Measurements on SiBr3 (C2/m) find a = 6.633, b = 11.438, c = 7.507 Å (single crystal, 173 K, single-crystal X-ray diffraction, on the paper's own axes). r2SCAN+D3(BJ) gives monoclinic disilicon hexabromide (SiBr$_3$) (C2/m) a length of lattice vector a of 6.611 Å, a b of 11.43 Å, a unit-cell edge length c of 7.471 Å, a crystallographic density D$_x$ of 3.315 g cm⁻³, a mean nearest-neighbor separation of 2.202 Å and a β (conventional cell) of 108.0 deg.
In experiments on unstrained NaS (β, Li2O2 type, P63/mmc), the density is 2.05 g/cm³. In experiments on unstrained NaS (P63/mmc), a = 4.494, c = 10.228 Å (X-ray rotation and powder photographs). DFT-PBEsol predicts that β-disodium disulfide (-0.5% biaxial strain in the (0001) plane) has a length of lattice vector a of 4.433 Å, a unit-cell edge length c of 10.06 Å, a crystallographic density D$_x$ of 2.135 g cm⁻³, a mean nearest-neighbor separation of 2.508 Å, a minimum distance from Na to its nearest neighbors of 2.778 Å and a longest Na bond length in the first coordination shell of 2.935 Å.
DFT-PBEsol gives Ga4P3As (Amm2) a length of lattice vector a of 3.886 Å, a b of 7.769 Å, a unit-cell edge length c of 10.98 Å, a crystallographic density D$_x$ of 4.477 g cm⁻³ and a mean nearest-neighbor separation of 2.365 Å.
DFT-PBE predicts that rhombohedral Ni$_2$Ti$_2$N$_3$F$_3$ (R3) (+2% biaxial strain in the (0001) plane) has a length of lattice vector a of 5.276 Å, a unit-cell edge length c of 14.62 Å, a crystallographic density D$_x$ of 4.412 g cm⁻³, a mean nearest-neighbor separation of 1.990 Å, a minimum distance from Ti to its nearest neighbors of 1.938 Å and a longest Ti bond length in the first coordination shell of 2.104 Å.
DFT-PBE predicts that Al9Co2Nd (P6/mmm) has a length of lattice vector a of 7.861 Å and a unit-cell edge length c of 3.849 Å.
In the lab, LaGaO3 (perovskite, Pnma) at ambient pressure shows a density of 7.208 g/cm³ (from unit-cell volume). DFT-PBEsol gives cubic perovskite lanthanum gallium oxide (at 2 GPa) a length of lattice vector a of 3.855 Å, a crystallographic density D$_x$ of 7.440 g cm⁻³, a mean nearest-neighbor separation of 2.087 Å, a minimum distance from Ga to its nearest neighbors of 1.927 Å, a longest Ga bond length in the first coordination shell of 1.927 Å and a ΔV/V of -1.000 %.
DFT-PBEsol gives trigonal PbSi$_7$C$_8$ (P3m1) (at 5 GPa) a length of lattice vector a of 3.123 Å, a unit-cell edge length c of 20.67 Å, a crystallographic density D$_x$ of 4.755 g cm⁻³, a mean nearest-neighbor separation of 1.885 Å, a minimum distance from Pb to its nearest neighbors of 2.104 Å and a longest Pb bond length in the first coordination shell of 2.259 Å.
DFT-PBE predicts that Cu3CoNi2P3 (Amm2) (-0.5% biaxial strain in the (010) plane) has a length of lattice vector a of 3.510 Å, a b of 10.31 Å, a unit-cell edge length c of 5.881 Å, a crystallographic density D$_x$ of 7.172 g cm⁻³, a mean nearest-neighbor separation of 2.295 Å and a minimum distance from P to its nearest neighbors of 2.207 Å.
As measured, LiC (Immm) has a = 3.656, b = 4.834, c = 5.442 Å (single crystal, powder X-ray diffraction, on the paper's own axes). As measured, unstrained LiC (orthorhombic, Immm) has a density of 1.3 g/cm³. DFT-PBE gives orthorhombic LiC (Immm) (-1.5% biaxial strain in the (100) plane) a length of lattice vector a of 3.644 Å, a b of 4.757 Å, a unit-cell edge length c of 5.286 Å, a crystallographic density D$_x$ of 1.374 g cm⁻³, a mean nearest-neighbor separation of 1.709 Å and a minimum distance from Li to its nearest neighbors of 2.161 Å.
DFT-PBE gives SiSn (Fm-3m) a length of lattice vector a of 5.657 Å, a crystallographic density D$_x$ of 5.385 g cm⁻³ and a mean nearest-neighbor separation of 2.829 Å.
DFT-PBEsol gives Mg3Cu5 (C222) a length of lattice vector a of 5.281 Å, a b of 7.896 Å, a unit-cell edge length c of 5.324 Å, a crystallographic density D$_x$ of 5.843 g cm⁻³, a mean nearest-neighbor separation of 2.612 Å and a minimum distance from Mg to its nearest neighbors of 2.583 Å.
DFT-PBEsol predicts that trigonal MnCo$_2$ (P-3m1) has a length of lattice vector a of 2.422 Å, a unit-cell edge length c of 5.957 Å, a crystallographic density D$_x$ of 9.480 g cm⁻³, a mean nearest-neighbor separation of 2.409 Å, a minimum distance from Co to its nearest neighbors of 2.409 Å and a longest Co bond length in the first coordination shell of 2.469 Å.
rev-vdW-DF2 gives Sn3GeO4 (Cm) a length of lattice vector a of 5.374 Å, a b of 5.368 Å, a unit-cell edge length c of 9.468 Å, a crystallographic density D$_x$ of 5.991 g cm⁻³, a mean nearest-neighbor separation of 2.147 Å and a β (conventional cell) of 90.14 deg.
DFT (r2SCAN) gives Ti2MoAlC2 (P63mc) (-2% biaxial strain in the (11-20) plane) a length of lattice vector a of 3.006 Å, a unit-cell edge length c of 18.16 Å, a crystallographic density D$_x$ of 5.585 g cm⁻³, a mean nearest-neighbor separation of 2.186 Å, a minimum distance from C to its nearest neighbors of 2.048 Å and a longest C bond length in the first coordination shell of 2.191 Å.
DFT-PBE gives orthorhombic ordered Mg$_{0.5}$Zn$_{0.5}$O (Cmmm) (-0.8% biaxial strain in the (001) plane) a length of lattice vector a of 7.805 Å, a b of 7.827 Å, a unit-cell edge length c of 3.324 Å, a crystallographic density D$_x$ of 3.980 g cm⁻³, a mean nearest-neighbor separation of 1.966 Å and a minimum distance from O to its nearest neighbors of 1.955 Å.
DFT-PBEsol gives CaCNSb (R3m) (at 1 GPa) a length of lattice vector a of 4.156 Å, a unit-cell edge length c of 17.46 Å, a crystallographic density D$_x$ of 3.582 g cm⁻³, a mean nearest-neighbor separation of 1.728 Å, a minimum distance from Ca to its nearest neighbors of 2.495 Å and a longest Ca bond length in the first coordination shell of 2.495 Å.
DFT (r2SCAN) predicts that tetragonal Pb$_2$TiZrO$_6$ (P4/mmm) has a length of lattice vector a of 5.710 Å, a unit-cell edge length c of 4.078 Å, a crystallographic density D$_x$ of 8.109 g cm⁻³ and a mean nearest-neighbor separation of 2.159 Å.
rev-vdW-DF2 predicts that rhombohedral InSbSeTe$_2$ (R3m) has a length of lattice vector a of 4.217 Å, a unit-cell edge length c of 29.31 Å, a crystallographic density D$_x$ of 6.300 g cm⁻³ and a mean nearest-neighbor separation of 2.950 Å.
PBE+U predicts that NaVMo2O8 (C2/c) has a length of lattice vector a of 9.643 Å, a b of 11.71 Å, a unit-cell edge length c of 5.054 Å and a β (conventional cell) of 90.90 deg.
DFT-PBE predicts that trigonal ordered Si$_{0.5}$Ge$_{0.25}$Sn$_{0.25}$ (P3m1) (+2% biaxial strain in the (0001) plane) has a length of lattice vector a of 4.197 Å, a unit-cell edge length c of 6.764 Å, a crystallographic density D$_x$ of 3.983 g cm⁻³, a mean nearest-neighbor separation of 2.509 Å, a minimum distance from Ge to its nearest neighbors of 2.453 Å and a longest Ge bond length in the first coordination shell of 2.536 Å.
PBE+U predicts that EuLa2Ni3Zn (Cmcm) has a length of lattice vector a of 4.312 Å, a b of 10.39 Å and a unit-cell edge length c of 13.35 Å.
In experiments on LaCrO3 (Pnma), a = 3.9 Å (perovskite, pseudocubic cell, on the paper's own axes). PBE+U predicts that orthorhombic perovskite lanthanum orthochromite has a length of lattice vector a of 5.599 Å, a b of 7.877 Å and a unit-cell edge length c of 5.562 Å.
rev-vdW-DF2 predicts that orthorhombic CuFeSeTe (Pmm2) (+1.6% biaxial strain in the (001) plane) has a length of lattice vector a of 3.945 Å, a b of 3.947 Å, a unit-cell edge length c of 5.625 Å, a crystallographic density D$_x$ of 6.179 g cm⁻³, a mean nearest-neighbor separation of 2.466 Å and a minimum distance from Se to its nearest neighbors of 2.422 Å.
DFT-PBE predicts that orthorhombic Zr$_3$NbTi$_4$Si$_8$ (Pmm2) (+1.6% biaxial strain in the (001) plane) has a length of lattice vector a of 3.798 Å, a b of 7.763 Å, a unit-cell edge length c of 8.823 Å, a crystallographic density D$_x$ of 4.996 g cm⁻³, a mean nearest-neighbor separation of 2.687 Å and a minimum distance from Zr to its nearest neighbors of 2.759 Å.